{"compound": "rock-salt KBr", "space_group": "Fm-3m", "system": "on the r2SCAN+rVV10 structure", "method": "G₀W₀@HSE06", "calculated band gap [eV]": 7.71, "observed": "band gap = 7.4 eV"}
{"compound": "rhombohedral H₃InO₃", "space_group": "#148", "method": "SCAN", "volume per atom [Å³ per atom]": 9.0}
{"compound": "gamma′-Fe₄N", "method": "DFT-PBEsol", "volume per atom [Å³ per atom]": 10.0, "observed": "Fe4N (P-43m): volume = 10.89 Å³/atom (diffraction)"}
{"compound": "cubic uranium oxide UO₂", "space_group": "#225", "method": "HSEsol", "C33 [GPa]": 411, "C44 [GPa]": 76.7, "C66 [GPa]": 76.7, "observed": "C44 = 64.1 GPa (fluorite, single crystal)"}
{"compound": "Na2In2SiS6", "space_group": "Cc", "method": "DFT-r2SCAN", "calculated lowest direct bandgap [eV]": 2.86, "observed": "band gap = 3.27 eV (monoclinic)"}
{"compound": "V2C", "space_group": "Pbcn", "method": "vdW-DF3-opt2", "lattice parameter a [angstrom]": 4.516, "b-axis length [angstrom]": 5.713, "unit-cell edge length c [angstrom]": 5.003, "observed": "a = 4.57, b = 5.742, c = 5.026 Å (diffraction, on the paper's own axes)"}
{"compound": "perovskite CrO₃Sm", "method": "r²SCAN+D4", "remark": "in its own antiferromagnetic order; 4f moments left out", "net magnetization [Bohr magnetons per atom]": 0.00}
{"compound": "B1 PbS", "method": "r²SCAN+rVV10", "bulk modulus B_0 [GPa]": 61, "observed": "bulk modulus = 58.6 GPa (galena, 298 K, adiabatic, from single-crystal constants)"}
{"compound": "monoclinic B₃KO₉Zn₄", "space_group": "#13", "method": "DFT (LDA)", "formation energy per atom [eV per atom]": -2.19}
{"compound": "ThCr2Si2-type As₂LaPd₂", "method": "revPBE+D3", "volume per atom [Å³ per atom]": 18.7}
{"compound": "fluorite-type SrCl2", "space_group": "Fm-3m", "method": "LAK", "shear modulus (isotropic average) [GPa]": 16.3, "Young's modulus of a randomly oriented polycrystal [GPa]": 43.3, "aggregate Poisson's ratio": 0.329, "C11 [GPa]": 79.6, "C12 [GPa]": 23.4, "C13 [GPa]": 23.4, "observed": "shear modulus = 14.41 GPa (fluorite, single crystal, 298 K, isotropic Hill average from single-crystal elastic constants, Brillouin scattering), Poisson's ratio = 0.313 (fluorite, 300 K, Hill average of single-crystal constants, pulse ultrasonic elastic constants), C11 = 70.2 GPa (195 K, ultrasonic pulse echo), C12 = 16.4 GPa (195 K, ultrasonic pulse echo)"}
{"compound": "cubic BaF2", "space_group": "Fm-3m", "method": "LAK", "remark": "without LO-TO splitting", "highest phonon wavenumber at q = 0 (without LO–TO splitting) [cm^-1]": 250, "observed": "highest zone-centre phonon = 240.9 cm⁻¹ (fluorite, single crystal, 300 K, Raman spectroscopy)"}
{"compound": "orthorhombic barium mercury sulfide BaHgS₂", "space_group": "#26", "method": "AM05", "volume per atom [Å³ per atom]": 27.7, "observed": "volume = 27.86 Å³/atom (296 K, diffraction)"}
{"compound": "hexagonal manganese molybdenum oxide Mn₂Mo₃O₈", "space_group": "#186", "method": "DFT-PBE", "volume per atom [Å³ per atom]": 11.6, "observed": "volume = 11.50 Å³/atom (diffraction)"}
{"compound": "scheelite F₄LiY", "method": "DFT-HSE06", "volume per atom [Å³ per atom]": 12.0, "observed": "volume = 11.93 Å³/atom (diffraction)"}
{"compound": "tetragonal OSTh", "space_group": "#129", "method": "MS2", "volume per atom [Å³ per atom]": 17.5, "observed": "volume = 17.66 Å³/atom (diffraction)"}